| Compound | Symmetry | Case | Method | Remark | Result | experiment |
|---|---|---|---|---|---|---|
| WMoSi<sub>4</sub> (tungsten molybdenum silicide) | #123 | Mn<sub>W</sub>, 1 in every 4 substituted | GGA-PBE | - | lattice parameter a 3.208 Å; c-axis length 7.830 Å; mean distance between the dopant and its 10 nearest neighbours 2.584 Å; relative change in volume per atom -1.520 % | - |
| Y2BiO2 | I4/mmm | (100) surface, 7.8 Å film | GGA-PBE | - | density of electronic states g(E) within roughly 0.2 eV on either side of the Fermi level 0.227 states/eV per atom | - |
| intermetallic WRu | #166 | (11-20) facet, 5.5 Å thin film | GGA-PBE | - | density of electronic states g(E) within roughly 0.2 eV on either side of the Fermi level 1.123 states/eV per atom | - |
| Ta<sub>3</sub>Ge<sub>5</sub>Si | #5 | (001) facet, 13.5 Å thin film | GGA-PBE | - | vacuum work function 4.5 eV | - |
| Fe2P-type Pd<sub>2</sub>Ge | - | (10-10) facet, 11.6 Å thin film | GGA-PBEsol | - | vacuum work function 4.8 eV | - |
| θ-Al2O3 | C2/m | (100) surface, 5.7 Å film | LDA | - | surface formation energy 0.9 J m-2 | Al2O3 (phase not stated): mean surface energy = 0.905 J/m² (face) |
| ZnAl6SiN8 | Pm | neutral Al interstitial, 32-atom cell, from the pure elements | PBE+D4 | doubtful: it includes the strain energy of another functional's geometry | E<sub>form</sub> 6.8 eV | - |
| α-BeCl2 | Ibam | Br substituting for Cl, 1 in 20 | r²SCAN+D4 | doubtful: it includes the strain energy of another functional's geometry | ΔE<sub>sub</sub> 0.5 eV | - |
| Ga<sub>3</sub>In<sub>9</sub>Se<sub>6</sub>TeS<sub>5</sub> | #157 | - | PBE+D3 | - | effective mass of electrons 0.11 m_0 | - |
| SnTiSSe<sub>3</sub> | #6 | - | rev-vdW-DF2 | - | density of electronic states g(E) within roughly 0.2 eV on either side of the Fermi level 0.291 states/eV per atom | - |
| intermetallic TaNbRu<sub>2</sub> | #123 | - | GGA-PBE | - | ΔH<sub>f</sub> -0.3 eV per atom | - |
| orthorhombic Co<sub>2</sub>P | - | (001) facet, 6.5 Å thin film | GGA-PBEsol | - | surface formation energy 2.3 J m-2 | - |
| karrooite (Ti<sub>2</sub>MgO<sub>5</sub>) | - | (001) facet, 5.1 Å thin film | RPBE | doubtful: it includes the strain energy of another functional's geometry | surface formation energy 1.0 J m-2 | - |
| intermetallic Hf<sub>3</sub>Zr<sub>2</sub>Sn | #25 | Na<sub>Zr</sub> (site 3 of 3), 1 in every 8 substituted | vdW-DF-cx | doubtful: it includes the strain energy of another functional's geometry | ΔE<sub>sub</sub> 2.1 eV | - |
| WCr2P3 | P-6m2 | (11-20) surface, 6.2 Å film | r²SCAN | doubtful | density of electronic states g(E) within roughly 0.2 eV on either side of the Fermi level 0.909 states/eV per atom | - |
| AlGa5P6 | Cm | (010) surface, 11.7 Å film | GGA-PBEsol | doubtful: it includes the strain energy of another functional's geometry | surface formation energy 0.9 J m-2 | - |
| WMoO<sub>6</sub> (tungsten molybdenum oxide) | #103 | Nb<sub>W</sub>, 1 in every 4 substituted | HSE03 | - | calculated widest DOS gap near the Fermi level E<sub>F</sub> 0.560 eV; calculated energy separation between the highest filled and lowest empty states 0.000 eV | - |
| Cs<sub>3</sub>HF<sub>2</sub> | #71 | (001) facet, 6.4 Å thin film | GGA-PBEsol | - | electron affinity χ 0.8 eV | - |
| TaWC (tantalum tungsten carbide) | #156 | V<sub>W</sub><sup>0</sup>, 27-atom simulation cell, with respect to the elemental phases | PET-OMat-S (machine-learned potential) | - | E<sub>form</sub> 2.9 eV | - |
| intermetallic Ti<sub>2</sub>GaAl | #47 | (110) facet, 6.9 Å thin film | GGA-PBE | - | average nearest-neighbor distance 2.763 Å; extent of the slab's atomic coordinates along the surface normal 4.832 Å; minimum distance between any two atoms 2.732 Å | - |
| WNbS<sub>3</sub>Te | #156 | V<sub>W</sub><sup>0</sup>, 24 atoms/cell | rev-vdW-DF2 | - | density of electronic states g(E) within roughly 0.4 eV on either side of the Fermi level 0.805 states/eV per atom | - |
| GeSi2N4 | Pm | - | PBE0@PBE | - | calculated widest DOS gap near the Fermi level E<sub>F</sub> 5.750 eV; calculated energy separation between the highest filled and lowest empty states 5.750 eV | - |
| TaWO<sub>4</sub> (tantalum tungsten oxide) | #65 | (010) facet, 7.1 Å thin film | GGA-PBE | doubtful | density of electronic states g(E) within roughly 0.2 eV on either side of the Fermi level 0.417 states/eV per atom | - |
| ZnCdAs<sub>4</sub> (zinc cadmium arsenide) | #22 | - | PBE0 | - | calculated VBM–CBM gap 1.9 eV | - |
| Ag<sub>4</sub>BrCl<sub>3</sub> | #215 | - | r²SCAN | - | effective mass of electrons 0.30 m_0 | - |
| TaRe2 | I4/mmm | (110) surface, 6.7 Å film | PET-MAD-S 1.6 (machine-learned potential) | - | surface formation energy 2.9 J m-2 | - |
| intermetallic TiTa | #65 | (010) facet, 9.3 Å thin film | GGA-PBE | - | vacuum work function 4.6 eV | - |
| Al7P3As4 | C2 | Ge substituting for Al (site 2 of 4), 1 in 14 | vdW-DF2 | doubtful: it includes the strain energy of another functional's geometry | ΔE<sub>sub</sub> 2.5 eV | - |
| ZrSiC<sub>2</sub> | #156 | V<sub>Si</sub><sup>0</sup> (site 2 of 2), 32 atoms/cell | r²SCAN | - | calculated widest DOS gap near the Fermi level E<sub>F</sub> 1.093 eV; calculated energy separation between the highest filled and lowest empty states 1.093 eV | - |
| ScAlN<sub>2</sub> (scandium aluminum nitride) | #166 | C<sub>N</sub>, 1 in every 14 substituted | GGA-PBEsol | - | ΔE<sub>sub</sub> 4.3 eV | - |
| GaAlP<sub>2</sub> (gallium aluminum phosphide) | #26 | (010) facet, 13.4 Å thin film | PET-OMat-S (machine-learned potential) | - | surface formation energy 0.6 J m-2 | - |
| cubic perovskite ZrBaO<sub>3</sub> | - | - | PET-MAD-S 1.6 (machine-learned potential) | - | V/N 15 Å³ per atom | volume = 14.73 Å³/atom (diffraction) |